Formula	Space group	Case	experimental value	Functional	Volume per atom [Å^3/atom]
Ta2Pt3SSe9	P3m1	-	-	PBE+D3(BJ)	20.7
Cu2CoSiS4	I-42m	+0.8% biaxial strain parallel to (001)	unstrained Cu2CoSiS4 (I-42m): volume 17.87 Å³/atom (diffraction)	SevenNet-0 (machine-learned potential)	17.8
cadmium tin oxide (CdSnO2)	P4mm	-	-	PBE+D3(BJ)	17.0
Nb2O5 (niobium(V) oxide)	Pmm2	+1.5% biaxial strain parallel to (001)	unstrained Nb2O5 (C2/c): volume 11.91 Å³/atom (diffraction)	PBE	12.9